DFT results

| Crystal | Space group | System | Theory | Remark | Calculated band gap [eV] | expt. |
|---|---|---|---|---|---|---|
| Al₂In | No. 166 | - | r2SCAN+SOC | - | 0.0 | - |
| AlZnMgBa₂ | No. 8 | - | HSE06 | - | 0.0 | - |
| AlGa₄P₄Sb | No. 44 | (001)-plane biaxial strain: -3%, cell clamped out of plane | PBEsol+D3(BJ) | - | 0.4 | - |
| ordered In₀.₂₅Al₀.₇₅Bi | No. 156 | - | r²SCAN | - | 0.0 | - |
| hexagonal HgO | - | +4.5% (112̄0) biaxial strain | TASK | - | 2.1 | unstrained HgO (Pnma): band gap = 2.19 eV (photoconductivity) |
| Cu3AuI4 | P-43m | - | B3LYP | - | 2.3 | - |
| CsRb2TlCl4 | I4/mmm | - | PBEsol+D3(BJ) | - | 3.8 | - |
| CoC2N2S2 | C2/m | at 2 GPa | N12 | - | 0.0 | CoC2N2S2 (C2/m) at ambient pressure: band gap = 3.2 eV (powder, diffuse reflectance) |
| LaBaTe₂ | No. 166 | +2% (0001) biaxial strain | HSE06 | - | 0.0 | - |
| TiMgN₂ | No. 166 | +1% (0001) biaxial strain | HSE06 | - | 1.4 | - |
| CsC | No. 71 | - | DD-r2SCANH | - | 5.6 | - |
| Cs₂SCl₆ | No. 225 | - | HSE06 | - | 3.1 | - |
| AlSe | R-3m | - | HSE06+D3(BJ) | - | 1.6 | - |
| As₂Se₃ | No. 166 | +3.6% (0001) biaxial strain | LAK | - | 0.4 | unstrained As2Se3 (amorphous): optical gap = 1.8 eV (approximate) |
| Sn₂SrCs₂SeS₃ | No. 8 | - | HSE06 | - | 1.4 | - |
| Ti₄TaHf | No. 12 | - | PBEsol | - | 0.0 | - |
| Al₆C₃TeS₂ | No. 5 | - | HSE06 | - | 0.6 | - |
| AlCdCl₄ | No. 2 | - | optB88-vdW | - | 2.9 | - |
| Ga3NAs2 | Imm2 | - | HSE06 | - | 0.0 | - |
| CsC2O2 | C2/m | -2.4% uniaxial strain along [010] | HSE06 | - | 4.2 | - |
| In₃Zn₃La₃Eu₂Ca | No. 44 | - | HSE12s | - | 0.0 | - |
| Ca₃SeTe₂ | No. 71 | - | DD-PBE0+SOC | - | 2.4 | - |
| chalcopyrite MgSiP₂ | No. 122 | -0.75% uniaxial strain parallel to [001] | DD-r2SCANH | - | 2.1 | unstrained MgSiP2 (I-42d): band gap = 2.2 eV |
| Cs2HgPo2 | C2/m | +1.5% uniaxial strain along [001] | PBEsol | - | 0.8 | - |
| In₄NPAs₂ | No. 82 | - | PBE0 | - | 0.7 | - |
| cubic pyrochlore Ta₂Ca₂O₇ | - | -4.5% strain along [111], no Poisson relaxation | B3LYP+SOC | - | 4.0 | - |
| ZnPbS₂ | No. 31 | at a pressure of 4 GPa | HSEsol | - | 1.5 | - |
| Lu₃LaO₆ | No. 31 | +2% (100) biaxial strain | r2SCAN+SOC | - | 2.8 | - |
| Sn₂Zn₂CaSr | No. 156 | - | HSE12s | doubtful: it relaxed to a cell whose proportions differ from the given one's by over 8% | 0.0 | - |
| Hf₂SnS₂Se₄ | No. 5 | - | B1WC | - | 0.9 | - |
| ordered MoAs₀.₅P₀.₅ | No. 31 | - | WC | - | 0.0 | - |
| Ag₂CaBaAs₂ | No. 12 | - | r²SCAN | - | 0.3 | - |